Relaxed structures from a DFT study of Sc on Ga's site in GaSb (F-43m)

They can include metastable forms and reference structures, such as a clean host or a free molecule. Learned potentials proposed many of the starting structures, and made any amorphous part.

A periodic cell (Ga26Sb27Sc, charge -4), relaxed in HSE06:
54
Lattice="9.157 0 -9.157 0 9.157 -9.157 9.157 9.157 0" pbc="T T T"
Sc 9.422 9.631 -18.059
Sb 17.144 16.717 -17.122
Sb 13.814 13.891 -16.751
Sb 11.052 11.116 -16.418
Ga 15.459 17.958 -15.527
Ga 15.237 12.223 -15.269
Ga 12.31 15.401 -15.16
Ga 9.16 12.353 -15.109
Sb 7.6 10.593 -13.893
Sb 10.669 7.588 -13.773
Sb 13.738 10.681 -13.727
Sb 16.738 13.815 -13.748
Sb 10.728 13.892 -13.65
Sb 13.749 17.117 -13.722
Ga 9.141 9.168 -12.269
Ga 6.026 11.978 -12.287
Ga 18.266 12.266 -12.253
Ga 15.163 15.381 -12.307
Ga 15.29 9.231 -12.18
Ga 12.204 12.227 -12.223
Ga 9.104 15.24 -12.106
Ga 11.919 17.952 -12.033
Sb 7.539 13.578 -10.768
Sb 10.689 4.605 -10.675
Sb 13.781 7.631 -10.686
Sb 7.613 7.656 -10.701
Sb 4.411 10.582 -10.731
Sb 10.688 10.658 -10.703
Sb 16.791 10.769 -10.69
Sb 13.734 13.813 -10.723
Sb 10.329 16.715 -10.343
Ga 6.034 9.164 -9.18
Ga 9.137 12.177 -9.172
Ga 3.207 12.344 -9.164
Ga 15.225 12.256 -9.201
Ga 6.218 15.249 -9.195
Ga 12.11 15.194 -9.181
Ga 9.168 6.154 -9.144
Ga 12.26 9.18 -9.148
Sb 4.531 7.583 -7.652
Sb 7.64 4.605 -7.625
Sb 10.709 7.677 -7.601
Sb 13.863 10.636 -7.61
Sb 7.599 10.655 -7.629
Sb 10.728 13.604 -7.587
Ga 9.149 15.192 -6.19
Ga 6.082 6.092 -6.101
Ga 3.065 9.11 -6.093
Ga 9.153 9.178 -6.055
Ga 12.242 12.033 -6.072
Sb 4.572 4.518 -4.583
Sb 7.616 7.626 -4.537
Sb 10.691 10.641 -4.459
Ga 3.064 6.096 -3.067

A periodic cell (Ga26Sb27Sc, charge -3, atomic moments summing to 0.6 μB), relaxed in HSE06:
54
Lattice="9.157 0 -9.157 0 9.157 -9.157 9.157 9.157 0" pbc="T T T"
Ga 12.085 12.112 -18.226
Ga 15.224 15.373 -18.1
Sb 10.381 10.407 -17.086
Sb 13.715 13.693 -16.793
Sb 17.002 17.088 -16.776
Ga 9.18 12.056 -15.396
Ga 9.094 6.181 -15.255
Ga 12.106 9.299 -15.337
Ga 12.252 15.227 -15.257
Ga 15.275 12.225 -15.217
Ga 15.264 18.284 -15.239
Sb 10.769 13.551 -13.865
Sb 10.708 7.662 -13.727
Sb 13.782 10.64 -13.709
Sb 7.612 10.711 -13.713
Sb 16.821 13.743 -13.692
Sb 13.727 16.786 -13.698
Ga 9.429 15.142 -12.33
Ga 6.11 6.094 -12.171
Ga 9.164 9.168 -12.203
Ga 12.275 12.165 -12.183
Ga 9.122 3.023 -12.114
Ga 12.227 6.179 -12.14
Ga 3.026 9.12 -12.143
Ga 6.155 12.281 -12.142
Ga 15.358 9.385 -12.021
Sb 10.71 4.592 -10.668
Sb 4.572 10.734 -10.657
Sb 7.768 13.835 -10.709
Sb 7.645 7.642 -10.642
Sb 13.651 7.771 -10.597
Sb 10.69 10.69 -10.64
Sb 13.757 13.719 -10.626
Sb 10.571 16.837 -10.62
Sb 17.206 10.657 -10.267
Ga 3.04 6.156 -9.184
Ga 15.326 12.137 -9.172
Ga 9.161 6.071 -9.118
Ga 6.099 9.184 -9.125
Ga 9.196 12.263 -9.133
Ga 12.175 9.194 -9.039
Sb 7.603 4.575 -7.585
Sb 10.671 7.619 -7.567
Sb 4.567 7.669 -7.587
Sb 7.67 10.708 -7.601
Sb 13.743 10.731 -7.565
Sb 10.694 13.804 -7.585
Ga 3.069 3.113 -6.049
Ga 6.149 6.176 -6.047
Ga 9.194 9.166 -6.036
Sb 4.607 4.651 -4.514
Sb 7.761 7.616 -4.498
Sb 10.706 10.728 -4.52
Sc 7.665 7.767 -1.346

A periodic cell (Ga26Sb27Sc), relaxed in DD-RSH-CAM:
54
Lattice="9.157 0 -9.157 0 9.157 -9.157 9.157 9.157 0" pbc="T T T"
Sb 10.711 10.729 -16.76
Sb 13.717 13.721 -16.783
Sb 16.68 16.687 -16.676
Ga 12.218 9.176 -15.256
Ga 9.155 6.076 -15.221
Sb 10.683 7.64 -13.736
Sb 7.631 10.692 -13.734
Sb 13.732 10.691 -13.738
Sb 10.683 13.725 -13.747
Sb 16.783 13.725 -13.72
Sb 13.734 16.787 -13.733
Ga 9.161 3.069 -12.215
Ga 6.109 6.109 -12.199
Ga 12.213 6.117 -12.208
Ga 9.158 9.163 -12.209
Ga 15.252 9.176 -12.224
Ga 12.208 12.21 -12.207
Sb 10.797 16.697 -10.786
Sb 10.686 4.59 -10.684
Sb 7.634 7.64 -10.681
Sb 13.739 7.642 -10.68
Sb 4.584 10.696 -10.682
Sb 10.682 10.689 -10.68
Sb 16.744 10.749 -10.726
Sb 7.634 13.746 -10.678
Sb 13.745 13.726 -10.68
Ga 6.098 3.066 -9.153
Ga 12.211 3.061 -9.155
Ga 3.085 6.081 -9.15
Ga 9.158 6.11 -9.155
Ga 15.223 6.074 -9.15
Ga 6.106 9.163 -9.158
Ga 12.212 9.164 -9.154
Ga 9.159 12.215 -9.155
Sc 9.137 18.201 -9.171
Sb 7.632 4.587 -7.629
Sb 4.581 7.641 -7.631
Sb 10.682 7.641 -7.632
Sb 7.633 10.689 -7.631
Sb 13.736 10.691 -7.627
Sb 10.681 13.744 -7.628
Ga 6.077 0.01 -6.073
Ga 3.056 3.064 -6.103
Ga 9.161 3.062 -6.101
Ga 6.109 6.115 -6.105
Ga 12.203 6.108 -6.107
Ga 9.161 9.165 -6.103
Ga 6.106 12.21 -6.104
Sb 4.582 4.593 -4.578
Sb 7.635 7.641 -4.577
Sb 10.685 10.694 -4.579
Ga 3.085 0.02 -3.079
Ga 6.109 3.065 -3.053
Ga 9.162 6.083 -3.082

A periodic cell (Ga26Sb27Sc, charge -1, atomic moments summing to 0.6 μB), relaxed in DD-RSH-CAM:
54
Lattice="9.157 0 -9.157 0 9.157 -9.157 9.157 9.157 0" pbc="T T T"
Ga 12.08 12.09 -18.258
Ga 15.158 15.208 -18.061
Sb 10.428 10.452 -17.034
Sb 16.82 16.832 -16.769
Sb 13.638 13.608 -16.733
Ga 9.205 12.09 -15.385
Ga 12.112 9.275 -15.345
Ga 9.145 6.133 -15.229
Ga 6.111 9.139 -15.234
Ga 15.275 12.201 -15.203
Ga 12.215 15.247 -15.23
Sb 10.71 13.61 -13.809
Sb 10.709 7.672 -13.724
Sb 7.647 10.712 -13.723
Sb 13.722 10.658 -13.725
Sb 16.806 13.738 -13.693
Sb 13.736 16.79 -13.706
Ga 9.387 15.202 -12.275
Ga 6.115 6.109 -12.181
Ga 12.248 6.168 -12.171
Ga 3.05 9.14 -12.172
Ga 9.165 9.17 -12.197
Ga 12.247 12.207 -12.175
Ga 6.136 12.253 -12.173
Ga 9.163 3.066 -12.143
Ga 15.337 9.41 -12.092
Sb 10.728 4.614 -10.655
Sb 7.643 7.648 -10.654
Sb 4.583 10.714 -10.657
Sb 10.694 10.696 -10.652
Sb 13.787 7.668 -10.585
Sb 13.757 13.743 -10.644
Sb 7.663 13.831 -10.625
Sb 10.669 16.837 -10.619
Sb 17.042 10.718 -10.406
Ga 3.069 6.144 -9.151
Ga 6.151 3.073 -9.132
Ga 9.171 6.112 -9.131
Ga 6.105 9.174 -9.134
Ga 12.236 9.197 -9.089
Ga 9.192 12.247 -9.109
Sb 7.647 4.618 -7.571
Sb 10.701 7.643 -7.594
Sb 4.581 7.676 -7.585
Sb 7.647 10.699 -7.599
Sb 13.768 10.725 -7.581
Sb 10.709 13.783 -7.591
Ga 3.08 3.096 -6.066
Ga 9.213 9.202 -6.057
Ga 6.143 6.179 -6.048
Sb 4.612 4.635 -4.538
Sb 7.718 7.676 -4.491
Sb 10.72 10.73 -4.527
Sc 7.825 7.825 -1.3

A periodic cell (Ga26Sb27Sc, charge -2), relaxed in DD-RSH-CAM with forces of up to 0.12 eV/Å left:
54
Lattice="9.157 0 -9.157 0 9.157 -9.157 9.157 9.157 0" pbc="T T T"
Ga 12.075 12.087 -18.275
Ga 15.111 15.225 -18.089
Sb 10.43 10.45 -17.033
Sb 16.809 16.826 -16.817
Sb 13.642 13.592 -16.733
Ga 9.188 12.087 -15.391
Ga 12.13 9.299 -15.323
Ga 15.266 18.295 -15.256
Ga 9.136 6.151 -15.242
Ga 15.285 12.198 -15.197
Ga 12.218 15.231 -15.225
Sb 10.722 13.581 -13.807
Sb 10.711 7.671 -13.719
Sb 7.633 10.709 -13.717
Sb 13.767 10.671 -13.684
Sb 16.817 13.744 -13.696
Sb 13.736 16.794 -13.711
Ga 9.384 15.203 -12.318
Ga 6.11 6.106 -12.186
Ga 12.234 6.161 -12.155
Ga 9.164 9.168 -12.198
Ga 12.258 12.195 -12.164
Ga 6.149 12.28 -12.161
Ga 12.193 18.289 -12.171
Ga 9.14 3.031 -12.139
Ga 15.383 9.441 -12.036
Sb 10.705 4.6 -10.671
Sb 7.641 7.644 -10.655
Sb 4.592 10.711 -10.67
Sb 13.728 7.658 -10.561
Sb 10.689 10.692 -10.643
Sb 13.753 13.749 -10.636
Sb 7.674 13.867 -10.622
Sb 10.625 16.829 -10.632
Sb 17.209 10.764 -10.24
Ga 6.153 3.041 -9.155
Ga 3.061 6.161 -9.161
Ga 9.163 6.094 -9.129
Ga 6.104 9.17 -9.131
Ga 12.214 9.172 -9.08
Ga 9.191 12.261 -9.112
Sb 7.626 4.602 -7.586
Sb 10.695 7.625 -7.589
Sb 4.587 7.675 -7.576
Sb 7.657 10.694 -7.603
Sb 13.746 10.727 -7.592
Sb 10.714 13.791 -7.589
Ga 3.09 3.103 -6.057
Ga 6.164 6.179 -6.052
Ga 9.216 9.18 -6.063
Sb 4.617 4.655 -4.533
Sb 7.761 7.652 -4.529
Sb 10.714 10.73 -4.541
Sc 7.75 7.89 -1.381

A periodic cell (Ga26Sb27Sc, charge -4), relaxed in DD-RSH-CAM:
54
Lattice="9.157 0 -9.157 0 9.157 -9.157 9.157 9.157 0" pbc="T T T"
Ga 12.285 12.286 -18.296
Sb 17 16.667 -16.983
Sb 13.768 13.822 -16.76
Sb 10.833 10.923 -16.619
Ga 15.429 18.075 -15.418
Ga 12.214 9.191 -15.26
Ga 15.263 12.241 -15.262
Ga 9.175 12.312 -15.167
Ga 12.283 15.351 -15.202
Sb 10.686 7.646 -13.751
Sb 7.62 10.656 -13.814
Sb 13.733 10.716 -13.739
Sb 10.723 13.841 -13.694
Sb 16.791 13.806 -13.738
Sb 13.766 16.988 -13.723
Ga 15.221 15.331 -12.259
Ga 9.149 9.184 -12.235
Ga 15.245 9.18 -12.235
Ga 6.039 12.08 -12.249
Ga 12.218 12.25 -12.209
Ga 9.12 15.216 -12.156
Ga 12.053 18.054 -12.062
Sb 16.685 10.844 -10.802
Sb 10.699 4.61 -10.675
Sb 13.768 7.645 -10.673
Sb 7.636 7.666 -10.684
Sb 4.484 10.63 -10.69
Sb 10.705 10.696 -10.687
Sb 7.58 13.631 -10.719
Sb 13.743 13.811 -10.677
Sb 10.481 16.666 -10.472
Ga 9.162 6.129 -9.152
Ga 6.073 9.165 -9.163
Ga 15.222 12.243 -9.16
Ga 6.146 15.228 -9.182
Sc 9.194 0.279 -9.121
Ga 12.244 9.181 -9.146
Ga 9.157 12.198 -9.148
Ga 12.158 15.205 -9.126
Sb 7.639 4.61 -7.617
Sb 4.553 7.634 -7.626
Sb 10.713 7.662 -7.61
Sb 13.844 10.641 -7.598
Sb 7.624 10.68 -7.61
Sb 10.742 13.636 -7.559
Ga 6.094 6.106 -6.096
Ga 9.168 9.164 -6.074
Ga 12.257 12.051 -6.05
Ga 9.186 15.217 -6.142
Sb 4.579 4.557 -4.573
Sb 7.642 7.632 -4.546
Sb 10.71 10.631 -4.474
Ga 0.007 3.095 -3.103
Ga 3.062 6.114 -3.059

A periodic cell (Ga26Sb27Sc, charge -3, atomic moments summing to 0.6 μB), relaxed in DD-RSH-CAM:
54
Lattice="9.157 0 -9.157 0 9.157 -9.157 9.157 9.157 0" pbc="T T T"
Ga 12.101 12.117 -18.242
Ga 15.196 15.354 -18.089
Sb 10.42 10.44 -17.053
Sb 13.7 13.69 -16.777
Sb 16.962 17.025 -16.75
Ga 9.182 12.061 -15.391
Ga 12.118 9.281 -15.334
Ga 12.244 15.241 -15.256
Ga 9.115 6.164 -15.241
Ga 6.105 9.135 -15.239
Ga 15.268 12.225 -15.219
Sb 10.777 13.558 -13.869
Sb 10.709 7.663 -13.715
Sb 7.62 10.706 -13.709
Sb 13.772 10.653 -13.712
Sb 16.815 13.737 -13.692
Sb 13.723 16.794 -13.697
Ga 9.425 15.114 -12.338
Ga 6.099 6.091 -12.184
Ga 9.161 9.165 -12.198
Ga 12.265 12.171 -12.183
Ga 9.128 3.022 -12.124
Ga 12.238 6.184 -12.131
Ga 6.171 12.291 -12.148
Ga 12.176 18.284 -12.15
Ga 15.338 9.392 -12.034
Sb 10.707 4.597 -10.665
Sb 7.631 7.636 -10.653
Sb 4.589 10.733 -10.667
Sb 7.773 13.845 -10.701
Sb 10.59 16.79 -10.657
Sb 13.663 7.777 -10.585
Sb 10.681 10.7 -10.644
Sb 13.749 13.725 -10.633
Sb 17.158 10.681 -10.3
Ga 6.162 3.007 -9.158
Ga 3.043 6.149 -9.17
Ga 9.159 6.085 -9.127
Ga 6.096 9.178 -9.132
Ga 12.168 9.202 -9.055
Ga 9.189 12.263 -9.131
Sb 7.621 4.587 -7.585
Sb 10.673 7.624 -7.575
Sb 4.586 7.658 -7.582
Sb 7.652 10.708 -7.603
Sb 13.739 10.727 -7.572
Sb 10.701 13.784 -7.582
Ga 3.083 3.107 -6.047
Ga 6.17 6.175 -6.034
Ga 9.185 9.163 -6.048
Sb 4.611 4.656 -4.511
Sb 7.777 7.619 -4.484
Sb 10.702 10.722 -4.536
Sc 7.685 7.786 -1.316

A periodic cell (Ga26Sb27Sc), relaxed in r2SCAN+rVV10:
54
Lattice="9.157 0 -9.157 0 9.157 -9.157 9.157 9.157 0" pbc="T T T"
Sb 10.711 10.729 -16.76
Sb 13.717 13.721 -16.783
Sb 16.68 16.687 -16.676
Ga 12.218 9.176 -15.256
Ga 9.155 6.076 -15.221
Sb 10.683 7.64 -13.736
Sb 7.631 10.692 -13.734
Sb 13.732 10.691 -13.738
Sb 10.683 13.725 -13.747
Sb 16.783 13.725 -13.72
Sb 13.734 16.787 -13.733
Ga 9.161 3.069 -12.215
Ga 6.109 6.109 -12.199
Ga 12.213 6.117 -12.208
Ga 9.158 9.163 -12.209
Ga 15.252 9.176 -12.224
Ga 12.208 12.21 -12.207
Sb 10.797 16.697 -10.786
Sb 10.686 4.59 -10.684
Sb 7.634 7.64 -10.681
Sb 13.739 7.642 -10.68
Sb 4.584 10.696 -10.682
Sb 10.682 10.689 -10.68
Sb 16.744 10.749 -10.726
Sb 7.634 13.746 -10.678
Sb 13.745 13.726 -10.68
Ga 6.098 3.066 -9.153
Ga 12.211 3.061 -9.155
Ga 3.085 6.081 -9.15
Ga 9.158 6.11 -9.155
Ga 15.223 6.074 -9.15
Ga 6.106 9.163 -9.158
Ga 12.212 9.164 -9.154
Ga 9.159 12.215 -9.155
Sc 9.137 18.201 -9.171
Sb 7.632 4.587 -7.629
Sb 4.581 7.641 -7.631
Sb 10.682 7.641 -7.632
Sb 7.633 10.689 -7.631
Sb 13.736 10.691 -7.627
Sb 10.681 13.744 -7.628
Ga 6.077 0.01 -6.073
Ga 3.056 3.064 -6.103
Ga 9.161 3.062 -6.101
Ga 6.109 6.115 -6.105
Ga 12.203 6.108 -6.107
Ga 9.161 9.165 -6.103
Ga 6.106 12.21 -6.104
Sb 4.582 4.593 -4.578
Sb 7.635 7.641 -4.577
Sb 10.685 10.694 -4.579
Ga 3.085 0.02 -3.079
Ga 6.109 3.065 -3.053
Ga 9.162 6.083 -3.082
